{"formula": "In2Al2P3As", "sg": "Pmm2", "xc": "EV93", "calculated minimum vertical band gap [eV]": 1.662}
{"formula": "Sc2MgS4", "sg": "R3m", "xc": "HSE06", "calculated minimum vertical band gap [eV]": 2.637, "experimental value": "Sc2MgS4 (Fd-3m): band gap = 3.0 eV (powder, 300 K, optical)"}
{"formula": "NaBO2", "sg": "Cmc21", "case": "-1.5% uniaxial strain along [010]", "xc": "DD-RSH-CAM", "calculated minimum vertical band gap [eV]": 9.349}
{"formula": "BiGaSeO6", "sg": "P312", "xc": "PBEsol", "calculated minimum vertical band gap [eV]": 1.663}
{"formula": "Na2TlPSe4", "sg": "I-42m", "xc": "r2SCAN", "calculated minimum vertical band gap [eV]": 2.173}
{"formula": "BaAl2SnO6", "sg": "P-3m1", "xc": "HSE06+D3(BJ)", "calculated minimum vertical band gap [eV]": 3.159, "harmonic mean of the directional hole effective masses [mₑ]": 2.774}
{"formula": "NaIn2BiI6", "sg": "R3", "xc": "HISS", "calculated minimum vertical band gap [eV]": 2.893, "harmonic mean of the directional hole effective masses [mₑ]": 2.919, "Hill-averaged shear modulus G_H [GPa]": 3.09, "Young's modulus E in the Hill approximation [GPa]": 8.54, "C11 [GPa]": 18.20, "C12 [GPa]": 13.76}
{"formula": "InAlSb2", "sg": "P3m1", "xc": "WC", "calculated minimum vertical band gap [eV]": 0.280}
{"formula": "CsRbLi2Hg2S4", "sg": "Cmm2", "xc": "vdW-DF3-opt2", "calculated minimum vertical band gap [eV]": 2.514}
{"formula": "Zn2Cd4SeTe5", "sg": "P3m1", "xc": "HSE06", "calculated minimum vertical band gap [eV]": 1.376}
{"formula": "CaInAlTe4", "sg": "P4/nbm", "xc": "r²SCANh+SOC", "calculated minimum vertical band gap [eV]": 1.587}
{"formula": "ordered In0.25Al0.75Sb", "sg": "P-43m", "xc": "GW (G0W0@HSE06)", "calculated minimum vertical band gap [eV]": 1.607}